{"compound": "GaAlO3", "space_group": "R3c, #161", "system": "under biaxial strain of -3% in the (0001) plane", "method": "GW (G0W0 from PBE)", "calculated Eg [eV]": 6.25, "measured": "GaAlO3 (alloy, R-3c): band gap 6.45 eV (film, XPS energy-loss onset)"}
{"compound": "Co2SnSi", "space_group": "Imm2", "method": "DFT-PBEsol", "calculated Eg [eV]": 0.00}
{"compound": "lanthanum oxytelluride", "space_group": "I4/mmm, #139", "method": "GW (G0W0 from PBEsol)", "calculated Eg [eV]": 3.13}
{"compound": "vacancy-ordered double perovskite potassium hexabromoplatinate", "space_group": "Fm-3m, #225", "method": "DFT-PBE", "calculated Eg [eV]": 1.15}
{"compound": "omega-titanium", "method": "WC", "calculated Eg [eV]": 0.00, "measured": "Ti (P63/mmc): band gap 0 eV (a metal, no gap)"}
{"compound": "lanthanum scandate", "space_group": "P3m1, #156", "system": "lattice parameters set to LaLuO3 values", "method": "GW (G0W0 from PBE)", "calculated Eg [eV]": 5.20, "measured": "unstrained LaScO3 (Pnma): band gap 6.0 eV (onset of optical conductivity)"}
{"compound": "Rb2AgInCl6 double perovskite", "space_group": "Fm-3m, #225", "system": "under biaxial strain of -1.5% in the (001) plane", "method": "DFT-r2SCAN", "calculated Eg [eV]": 1.39}
{"compound": "CsCl-type ZrRu", "method": "vdW-DF-cx", "calculated Eg [eV]": 0.00}